Calculated properties

ZrCoNiSi₂ (I4̄m2) by LDA => total magnetic moment per atom 0.1 Bohr magnetons per atom
TiTaCN (R3m) by RPBE => density of states N(E) averaged over approximately EF ± 0.4 eV 0.333 states/eV per atom
C14 ZrAl₂, (101̄0)-oriented surface, film 13.7 angstroms in thickness by MS2 (remark: doubtful: it includes the strain energy of another functional's geometry) => E_surf 1.8 J m⁻²
rock-salt ZrC by MACE-MPA-0 (machine-learned potential) => average volume per atom 13 A^3/atom; vs measured: volume = 12.98 Å³/atom (298 K, diffraction)